Computed values

Crystal; Symmetry; System; Functional; Remark; Result; experimental value
Nb2Mo3; C2/m; +2% uniaxial strain along [100]; DFT-r2SCAN; -; "density of states within about 0.2 eV of the Fermi level 0.538 states/eV per atom; energy relative to the unstrained cell 3.505 meV/atom; uniaxial stress, positive in tension 3.347 GPa"; -
BiVAs2Br2; Pmm2; -; DFT (LDA); -; net magnetic moment 0.00 μB/atom; -
In2BaTe4; -; free-standing 2D crystal, using the BaBi2Te4 cell parameters; DFT (LDA); -; hole mass (harmonic mean over directions) 0.332 m_e; -
NbZr4CrN6; #164; using the CrTi4NbN6 cell parameters; HSEsol; -; largest spin moment on one atom 2.324 μB; -
MgLa2O4; I4/mmm; +1.6% biaxial strain in the (001) plane, other dimensions held; DFT-r2SCAN; -; "mean distance to the nearest neighbour 2.146 Å; shortest distance from O to its first shell of neighbours 1.975 Å; longest distance from O to its first shell of neighbours 2.318 Å"; -
wurtzite zinc(II) selenide; #186; -; DFT-PBEsol; -; "density 5.345 g/cm³; mean distance to the nearest neighbour 2.441 Å; lattice constant a 3.980 Å; lattice constant c 6.539 Å; mean distance from the Se site to its 4 nearest neighbours 2.442 Å"; density 5.26 g/cm³ (wurtzite, 300 K), a = 4.003, c = 6.54 Å (single crystal)
B4AlNAs4; #160; -; DFT-PBEsol; -; formation energy -0.25 eV/atom; -
AgNaCl2; #166; -; PET-OMat-S (machine-learned potential); without LO-TO splitting; highest zone-center phonon frequency 181 cm-1; -
ordered Mg0.75Zn0.25O; #221; -; DFT-PBE; -; calculated band gap 2.33 eV; -
barium aluminum tantalate (Ba2AlTaO6); #225; -; GW (G0W0@PBE); -; calculated band gap 5.14 eV; -
Ti2W2C3Si; #164; under +2.4% shear between [11-20] and [1-100]; DFT-r2SCAN; -; "density of states within about 0.4 eV of the Fermi level 0.381 states/eV per atom; energy relative to the unstrained cell 2.549 meV/atom; shear stress 3.078 GPa"; -
AlGa5N6; #156; -3.6% isotropic strain within the (10-10) plane; DFT-r2SCAN; without LO-TO splitting; highest zone-center phonon frequency 845 cm-1; -
Co7W2Nb4; #166; -; DFT-PBE; -; largest spin moment on one atom 0.500 μB; -
Sn3HfS8; #12; +1% isotropic strain within the (100) plane; PBE+D3(BJ); -; mean electron effective mass 0.47 m_e; -
FeSc3Y3Sb2; #38; under uniaxial strain of +1% in the [010] direction; DFT-PBEsol; -; "density of states within about 0.2 eV of the Fermi level 1.043 states/eV per atom; energy relative to the unstrained cell 0.597 meV/atom; uniaxial stress, positive in tension 0.803 GPa"; -
ordered Ru2Ge0.5Si0.5; #187; under 6 GPa; DFT-PBEsol; -; change in volume -2.237 %; -
purple plague (AuAl2); Fm-3m; +0.5% uniaxial strain along [111]; PET-OMAD-S (machine-learned potential); -; lowest optical phonon at the zone centre (negative if imaginary) 219.2 cm⁻¹; -
WReS3Te; P3m1; -; PBE+D3(BJ); -; density of states within about 0.2 eV of the Fermi level 0.456 states/eV per atom; -
rock-salt tantalum monocarbide; -; -; DFT-PBE; -; "density of states within about 0.2 eV of the Fermi level 0.323 states/eV per atom; mean Fermi velocity 9.428 10⁵ m/s"; -
ordered PbGe0.5Si2.5; #8; under uniaxial strain of -3% in the [010] direction; revPBE; -; density of states within about 0.2 eV of the Fermi level 0.101 states/eV per atom; -
disilicon dinitride oxide (Si2N2O); #36; +1% isotropic strain within the (001) plane; DFT-PBEsol; -; "energy relative to the unstrained cell 2.371 meV/atom; mean in-plane stress, positive in tension 3.442 GPa"; -
Ca2SiCO6; #155; -; DFT-PBE; -; volume 13.6 Å³/atom; -
SnHfLaNaO6; #82; under uniaxial strain of +1.6% in the [110] direction; DFT-r2SCAN; -; "lattice constant c 8.151 Å; density 7.010 g/cm³; mean distance to the nearest neighbour 2.149 Å; shortest distance from La to its first shell of neighbours 2.469 Å; longest distance from La to its first shell of neighbours 2.472 Å; mean transverse strain -0.335 %"; -
ordered Sb2Se0.5Te2.5; #1; -; SevenNet-0+D3(BJ) (machine-learned potential); without LO-TO splitting; highest zone-center phonon frequency 169 cm-1; -
4H-germanium; #194; +2.25% isotropic strain within the (0001) plane; CHGNet 0.3.0 (machine-learned potential); -; lowest optical phonon at the zone centre (negative if imaginary) 11.80 cm⁻¹; -
niobium metal (Nb); -; -; DFT-PBE; -; volume 18.1 Å³/atom; volume 18.56 Å³/atom (diffraction)
AlNb2CN2; #107; -; DFT (LDA); doubtful: it includes the strain energy of another functional's geometry; formation energy -1.10 eV/atom; -
ordered Ge0.5Sn0.5O2; #65; under uniaxial strain of +3% in the [010] direction; HSE06@PBE; -; calculated band gap 2.60 eV; -
ScZnAlC2; P-4m2; at 8 GPa; DFT-PBEsol; -; lowest optical phonon at the zone centre (negative if imaginary) 101.7 cm⁻¹; -
ordered Zr0.25Ti0.75Si; #6; -0.5% isotropic strain within the (001) plane; DFT (LDA); -; calculated band gap 0.00 eV; -
SnFe2Mn; #123; -; SevenNet-l3i5 (machine-learned potential); doubtful: it relaxed to a cell whose proportions differ from the given one's by over 8%; "shear modulus (Hill average) 38.95 GPa; Young's modulus (Hill average) 106.9 GPa; highest zone-centre vibration of the computed cell 278.4 cm⁻¹; Poisson's ratio (Hill average) 0.373; longitudinal speed of sound in a polycrystal 4.658 km/s; transverse speed of sound in a polycrystal 2.098 km/s"; -
Zr2BiKO6; #25; under uniaxial strain of +3.6% in the [010] direction; MACE-MPA-0 (machine-learned potential); -; volume 15.3 Å³/atom; -